Computed values

Calculations on a Sb atom occupying a S lattice site (Sb_S) (next to 1 Mg and 3 Zn) in MgZn2S3 [Pmn21, no. 31] (substitution level 1/12) with DD-r²SCANH yield a computed widest gap near the Fermi level of 1.890 eV and a computed gap between filled and empty levels of 0.000 eV. With r²SCANh, we obtain for ordered Ga0.6Al0.4B2P3 [P1, no. 1] (well-separated dopants) a computed widest gap near the Fermi level of 1.423 eV and a computed gap between filled and empty levels of 1.423 eV. Calculations on Sc3In2GaN6 [P-3m1, no. 164] with GW (G₀W₀@PBE) yield a computed widest gap near the Fermi level of 1.402 eV and a computed gap between filled and empty levels of 1.402 eV. With revTPSS, we obtain for a Se atom occupying a C lattice site (Se_C) in 3R β-CuCNS [R3m, no. 160] (25% Se substitution) a computed widest gap near the Fermi level of 1.291 eV and a computed gap between filled and empty levels of 0.352 eV. Measurements on undoped CuCNS (beta, hexagonal (rhombohedral), R3m) find a band gap of 3.6 eV (powder, UV-visible absorption). With PBEsol, we obtain for a Mn atom occupying a Ge lattice site (Mn_Ge) in Zr3GeO8 [I-42m, no. 121] (substitution level 1/4) a computed widest gap near the Fermi level of 0.795 eV and a computed gap between filled and empty levels of 0.795 eV. With BLYP, we obtain for Al substituting for Be (site 1 of 2) in BeP2 [C2/c] (1 in 8) a computed widest gap near the Fermi level of 1.026 eV and a computed gap between filled and empty levels of 0.000 eV. Calculations on Lu substituting for La in fergusonite LaNbO4 [C2/c] (1 in 4) with HSE06 (remark: doubtful: the cells may differ in a second way, such as a distortion that only some of them made, so their differences needn't come from the stated change) yield a computed widest gap near the Fermi level of 5.609 eV and a computed gap between filled and empty levels of 5.609 eV. In experiments on undoped LaNbO4 (monoclinic fergusonite, C2/c), the band gap is 4.35 eV (powder, UV-vis diffuse reflectance). With HSE06, we obtain for a neutral vacant Al site (Va_Al) (site 3 of 4) in ordered Sc0.25In0.25Al0.5N [P3m1, no. 156] (calculated in a cell of 48 atoms) (remark: doubtful) a computed widest gap near the Fermi level of 0.569 eV. With HSE06+D3(BJ), we obtain for a neutral vacant Se site (Va_Se) (site 6 of 7) in ordered Sn0.5Ge0.5S0.25Se1.75 [P3m1, no. 156] (calculated in a cell of 36 atoms) a computed widest gap near the Fermi level of 0.384 eV and a computed gap between filled and empty levels of 0.384 eV. With r²SCAN0, we obtain for Sr4PbSe5 [I4/m, no. 87] a computed widest gap near the Fermi level of 3.948 eV and a computed gap between filled and empty levels of 3.948 eV. Calculations on NiAs-type magnesium telluride with PBEsol yield a computed widest gap near the Fermi level of 0.833 eV and a computed gap between filled and empty levels of 0.833 eV. When MgTe (phase not stated) is measured, the band gap is 3.49 eV. With GW (G₀W₀@r²SCAN), we obtain for Ba2CaPd3O6 [Fmmm, no. 69] a computed widest gap near the Fermi level of 2.567 eV and a computed gap between filled and empty levels of 2.567 eV. Calculations on a S atom occupying a Br lattice site (S_Br) in Ba2F2BrI [P4mm, no. 99] (substitution level 1/4) with HSE06 yield a computed widest gap near the Fermi level of 3.097 eV, a computed gap between filled and empty levels of 2.076 eV and a net spin moment of the cell of 1 μB. Calculations on ordered Hf0.5Zr0.5O2 [I41/a, no. 88] with rev-vdW-DF2 yield a computed widest gap near the Fermi level of 4.308 eV and a computed gap between filled and empty levels of 4.308 eV. With HLE16, we obtain for Ga7AlTe2Se6 [P3m1] a computed widest gap near the Fermi level of 1.442 eV and a computed gap between filled and empty levels of 1.442 eV. Calculations on a S atom occupying a Br lattice site (S_Br) in CsScCdBr6 [P312, no. 149] (substitution level 1/18) with LDA yield a computed widest gap near the Fermi level of 2.079 eV and a computed gap between filled and empty levels of 0.242 eV. Calculations on a neutral S-on-Ga antisite (S_Ga) (site 7 of 8) in ordered GaTe0.125Se0.625S0.25 [P3m1, no. 156] (calculated in a cell of 48 atoms) with PBEsol+D3 (remark: doubtful: the moment doesn't fit the electron count, so bands are partly filled on this k-mesh) yield a computed widest gap near the Fermi level of 0.498 eV and a computed gap between filled and empty levels of 0.000 eV. Calculations on CaGe2O5 [P-1] with GW (G₀W₀@r²SCAN) yield a computed widest gap near the Fermi level of 5.246 eV and a computed gap between filled and empty levels of 5.246 eV. With r²SCAN, we obtain for a Si atom occupying an In lattice site (Si_In) (next to 1 As and 3 P) in ordered In0.5Ga0.5P0.75As0.25 [Cm, no. 8] (12.5% Si substitution) a computed widest gap near the Fermi level of 0.863 eV and a computed gap between filled and empty levels of 0.000 eV. With r²SCAN, we obtain for a Pb atom occupying a Ti lattice site (Pb_Ti) in CaTiF5 [C2/c, no. 15] (16.7% Pb substitution) a computed widest gap near the Fermi level of 2.526 eV and a computed gap between filled and empty levels of 0.000 eV. Calculations on a neutral Sc self-interstitial (Sc_i) in NaScPb2O6 [R3, no. 146] (calculated in a cell of 30 atoms) with HSE06 yield a computed widest gap near the Fermi level of 1.200 eV and a computed gap between filled and empty levels of 0.000 eV. Calculations on a neutral vacant Sn site (Va_Sn) (site 1 of 2) in Sn2F3Cl [P213, no. 198] (calculated in a cell of 24 atoms) with RS-DDH yield a computed widest gap near the Fermi level of 4.923 eV and a computed gap between filled and empty levels of 4.923 eV. Calculations on tetragonal zinc orthotitanate with r²SCANh yield a computed widest gap near the Fermi level of 3.796 eV and a computed gap between filled and empty levels of 3.796 eV. Experimentally, Zn2TiO4 (cubic inverse spinel, Fd-3m) has an optical gap of 3.44 eV (direct Tauc plot, phase assigned within multiphase powder, diffuse reflectance Tauc plot). Calculations on ZrSnS2Se2 [Cm, no. 8] with HSE06 yield a computed widest gap near the Fermi level of 0.620 eV and a computed gap between filled and empty levels of 0.620 eV. With HSE06, we obtain for a Ge atom occupying an As lattice site (Ge_As) (next to 2 Al and 2 Ga) in ordered Ga0.75Al0.25As0.5Sb0.5 [Amm2, no. 38] (25% Ge substitution) a computed widest gap near the Fermi level of 0.427 eV and a computed gap between filled and empty levels of 0.000 eV. With r²SCAN+D3(BJ), we obtain for a Ti atom occupying a Zr lattice site (Ti_Zr) in Hf2ZrS4Se2 [P1, no. 1] (substitution level 1/4) a computed widest gap near the Fermi level of 0.871 eV and a computed gap between filled and empty levels of 0.871 eV. With HSE06, we obtain for Ga substituting for Mo in scheelite-type CaMoO4 [I41/a] (1 in 4) a computed widest gap near the Fermi level of 2.374 eV, a computed gap between filled and empty levels of 0.389 eV, a net spin moment of the cell of 3 μB and a largest spin moment on one atom of 0.608 μB. In experiments on undoped CaMoO4 (tetragonal scheelite, I41/a), the band gap is 3.79 eV (powder, UV-vis diffuse reflectance). Calculations on a neutral Pb-on-Ca antisite in CaPbTi2O6 [P4mm] (40-atom cell) with BLYP yield a computed widest gap near the Fermi level of 2.032 eV and a computed gap between filled and empty levels of 2.032 eV. With DSH, we obtain for spinel nickel germanate a computed widest gap near the Fermi level of 4.367 eV, a computed gap between filled and empty levels of 4.367 eV and a largest spin moment on one atom of 1.827 μB. As measured, it has an ordered moment of 2.2 μB (cubic, for Ni, 4.2 K). Calculations on a neutral Te vacancy (site 4 of 4) in Mo4SSe3Te4 [P1] (24-atom cell) with SCAN yield a computed widest gap near the Fermi level of 0.376 eV and a computed gap between filled and empty levels of 0.376 eV. Calculations on As substituting for Se in Ag2ZnGeSe4 [I-4] (1 in 16) with mBEEF (remark: doubtful) yield a computed widest gap near the Fermi level of 0.360 eV. With HSE06, we obtain for an Al atom occupying a Cd lattice site (Al_Cd) in CdZn2Se3 [I-4m2, no. 119] (substitution level 1/5) a computed widest gap near the Fermi level of 1.980 eV and a computed gap between filled and empty levels of 0.000 eV.